Calculated properties

When orthorhombic Sr4HfCoO8 (space group No. 65) is calculated with vdW-DF-C09 (remark: doubtful), the theoretical widest gap near the Fermi level is 0.763 eV.
We ran HSE06 on a substitutional gallium impurity at the silicon site in monoclinic Ag2SiSeTe2 (space group No. 8) (1 out of 6) and found that its theoretical widest gap near the Fermi level is 1.021 eV and its theoretical gap between filled and empty levels is 0.000 eV.
When undoped CdIn2Se4 (P-42m) is measured, the band gap is 1.55 eV (photocurrent spectral response in a photoelectrochemical cell). When a substitutional lead impurity at the indium site (site 2 of 2) in orthorhombic CdIn2Se4 (cadmium indium selenide) (space group No. 42) (1 out of 8) is calculated with r2SCAN, the theoretical widest gap near the Fermi level is 0.390 eV and the theoretical gap between filled and empty levels is 0.000 eV.
When a substitutional lithium impurity at the magnesium site in orthorhombic Ca3MgO4 (space group No. 47) (1 out of 4) is calculated with PBEsol, the theoretical widest gap near the Fermi level is 4.013 eV and the theoretical gap between filled and empty levels is 0.000 eV.
We ran mBJ on tetragonal Ga4AlP4As (space group No. 82) and found that its theoretical widest gap near the Fermi level is 2.335 eV and its theoretical gap between filled and empty levels is 2.335 eV.
We ran LDA on a substitutional calcium impurity at the lithium site in lithium niobite (LiNbO2) (1 out of 8) and found that its theoretical widest gap near the Fermi level is 1.591 eV and its theoretical gap between filled and empty levels is 0.000 eV.
When a substitutional thallium impurity at the indium site (site 2 of 3) in tetragonal Ag3CuIn4Te8 (space group No. 81) (1 out of 8) is calculated with HSE06, the theoretical widest gap near the Fermi level is 0.724 eV and the theoretical gap between filled and empty levels is 0.724 eV.
We ran DD-r2SCANH+SOC on monoclinic SnZrGe2O7 (space group No. 5) and found that its theoretical widest gap near the Fermi level is 4.918 eV and its theoretical gap between filled and empty levels is 4.918 eV.
We ran GW (G₀W₀@r2SCAN) on a neutral vacancy on the tellurium sublattice (site 1 of 3) in orthorhombic MgHg3Te4 (space group No. 31) (32 atoms per supercell) and found that its theoretical widest gap near the Fermi level is 1.200 eV and its theoretical gap between filled and empty levels is 1.200 eV.
When a substitutional copper impurity at the cadmium site (site 2 of 2) in rhombohedral Cd2Zn3Se5 (space group No. 160) (1 out of 6) is calculated with AM05, the theoretical widest gap near the Fermi level is 0.795 eV and the theoretical gap between filled and empty levels is 0.000 eV.
We ran mTASK on a neutral Bi vacancy in CuSnBiSe3 (space group P21/m) (24-atom cell) and found that its theoretical widest gap near the Fermi level is 0.582 eV and its theoretical gap between filled and empty levels is 0.000 eV.
We ran HSE06 on M'-type lutetium tantalate and found that its theoretical widest gap near the Fermi level is 5.676 eV and its theoretical gap between filled and empty levels is 5.676 eV.